DFT results

With PET-OMat-S (machine-learned potential), we obtain for Ag6GeCrS8 (Pm) a Hill shear modulus of 12.23 GPa, a Young's modulus (Voigt–Reuss–Hill average) of 34.02 GPa, a ν (Hill average) of 0.391, a vL (polycrystal) of 3.796 km/s, a transverse acoustic velocity vT in polycrystalline form of 1.606 km/s and a Debye temperature from elastic constants of 191.5 K.

Calculations on orthorhombic lithium magnesium nitride ((100)-plane biaxial strain: -3%) with PBEsol yield a ΔE vs. the undeformed cell of 14.41 meV per atom and an average in-plane normal stress (+ tensile, − compressive) of -7.528 GPa.

With PBEsol, we obtain for NaH (Fm-3m) (-2.4% uniaxial strain along [001]) an electron effective mass m* of 0.46 m_0.

With PBE, we obtain for AlIn2P2As (I-4m2) a formation energy per atom of -0.35 eV/atom.

Calculations on HfWN2 (P-6m2) ((0001)-plane biaxial strain: -2.4%) with PBE yield a mean atomic volume of 10.6 Å³ per atom.

With PBEsol, we obtain for TaTiN2 (Imm2) (+3% biaxial strain in the (010) plane) a mean atomic volume of 10.7 Å³ per atom.

With PBE, we obtain for 14H-silicon carbide ((10-10)-plane biaxial strain: +1%) a ΔE vs. the undeformed cell of 3.382 meV per atom and an average in-plane normal stress (+ tensile, − compressive) of 5.160 GPa.

With TPSS, we obtain for SnS2O6 (Pa-3) a calculated band-gap energy of 2.16 eV.

Calculations on PbSn4S5 (I4/mmm) with SevenNet-l3i5 (machine-learned potential) yield a formation energy per atom of -0.43 eV/atom.

Calculations on KInP2S7 (C2) ((001)-plane biaxial strain: -1.5%) with LDA yield a calculated band-gap energy of 1.87 eV.

Calculations on FePtNi2 (Pmm2) (uniaxial [100] strain of +1.5%) with PBEsol yield an electronic DOS in a window of about ±0.4 eV centered on the Fermi energy of 0.945 states/eV per atom, a spin polarization near EF of -53.18 %, a maximum spin magnetic moment on a single atom of 3.039 Bohr magnetons, a ΔE vs. the undeformed cell of 1.584 meV per atom and a uniaxial stress (tension positive) of 3.009 GPa.

With PBE, we obtain for TiO2(B) (C2/m) (-2% uniaxial strain along [010]) a calculated lowest direct bandgap of 2.960 eV. Measurements on unstrained TiO2 (anatase, I41/amd) find a smallest direct gap of 3.5 eV.

With PBEsol, we obtain for La2FeAlO6 (R-3) (-1.6% biaxial strain in the (0001) plane) an average in-plane normal stress (+ tensile, − compressive) of -6.039 GPa.

Calculations on STO (SrTiO3) (Amm2) (uniaxial [001] strain of -3%) with PBEsol yield a mean atomic volume of 11.7 Å³ per atom. Experimentally, unstrained SrTiO3 (Pm-3m) has a volume of 11.85 Å³/atom (diffraction).

With PBE, we obtain for Hf5SiN8 (I-4) an electron effective mass m* of 1.55 m_0.

With PBEsol, we obtain for Ag2PbGeSe4 (Ama2) a mean atomic volume of 24.2 Å³ per atom.

Calculations on MgZnO2 (C2) (-0.75% uniaxial strain along [010]) with MACE-MPA-0 (machine-learned potential) yield a ΔE vs. the undeformed cell of 0.133 meV per atom and a uniaxial stress (tension positive) of -0.453 GPa.

With PW91, we obtain for Mo4Cr2CN (P-3m1) (same cell size and shape as Ti4Cr2CN) (remark: doubtful) an electronic DOS in a window of about ±0.2 eV centered on the Fermi energy of 0.918 states/eV per atom.

With PBEsol, we obtain for LiSb2 (Cmcm) ((100) in-plane biaxial strain of +1.5%, no out-of-plane cell relaxation) a mean NN distance of 2.996 Å, a shortest Li–neighbor distance in the first coordination shell of 2.940 Å and a longest Li–neighbour distance in the first coordination sphere of 3.277 Å.

Calculations on GdYBi2 (R-3m) with PBEsol+U yield a magnetic moment of 1.76 μ_B/atom.

With PBE, we obtain for IrPdCo2Ge4 (Pm) a crystal density of 9.856 g/cm³, a mean NN distance of 2.420 Å, a lattice parameter along the a axis of 5.498 Å, a b-axis lattice constant of 3.473 Å, a lattice parameter c of 6.239 Å and a lattice angle β of the conventional cell of 90.23 deg.

Calculations on bismuth(III) oxide (Bi2O3) (R-3c) with PBEsol yield a calculated lowest direct bandgap of 2.592 eV. In experiments on Bi2O3 (β, tetragonal, P-421c), the band gap is 2.58 eV.

Calculations on AuCu6 (R-3m) (-1.5% uniaxial strain along [0001]) with LDA (VWN) yield an electronic DOS in a window of about ±0.2 eV centered on the Fermi energy of 0.300 states/eV per atom.

With r2SCAN+rVV10, we obtain for boron nitride (BN) (P-6m2) a C33 of 42.51 GPa, a C44 of 7.24 GPa and a ν (Hill average) of 0.219. When BN (cubic, F-43m) is measured, the Poisson's ratio is 0.121 (298 K, isotropic aggregate average from single-crystal elastic constants).